Simulation summary

| crystal | symmetry | system | functional | average volume per atom [A^3/atom] | expt. |
|---|---|---|---|---|---|
| YVO4 | I41/amd | -1% biaxial strain in the (100) plane | PET-OMat-S (machine-learned potential) | 14 | unstrained YVO4 (I41/amd): volume = 13.28 Å³/atom (diffraction) |
| CoGe<sub>2</sub> | P4<sub>2</sub>/mnm | - | DFT-PBEsol | 16 | - |
| Mo4Se2TeS5 | Cm | - | rVV10 | 21 | - |
| LaScAl<sub>2</sub>O<sub>6</sub> | P-3m1 | +0.5% strain applied along the [11-20] axis | DFT-r2SCAN | 12 | - |
| cubic Ag<sub>3</sub>PO<sub>4</sub> | - | -0.8% strain applied along the [001] axis | MACE-MPA-0 (machine-learned potential) | 14 | unstrained Ag3PO4 (P-43n): volume = 13.68 Å³/atom (diffraction) |
| Ag<sub>8</sub>Ga | I4/mmm | - | r2SCAN+rVV10 | 17 | - |
| HfPd<sub>8</sub> | I4/mmm | - | GFN1-xTB (tight binding) | 17 | - |
| Ca<sub>6</sub>Zn<sub>2</sub>N | Fm-3m | - | PET-OMat-S (machine-learned potential) | 28 | - |
| Sc2In2P3F3 | C2 | -1.5% uniaxial strain along [010] | DFT-HSE06 | 20 | - |
| ScNi<sub>4</sub>Cu | F-43m | - | DFT-r2SCAN | 12 | - |
| HfZr<sub>2</sub>STe<sub>5</sub> | Cm | +0.5% (001) biaxial strain | rev-vdW-DF2 | 29 | - |
| Ba<sub>2</sub>LaTaO<sub>6</sub> | R-3 | -0.75% strain applied along the [1-100] axis | DFT-PBEsol | 16 | - |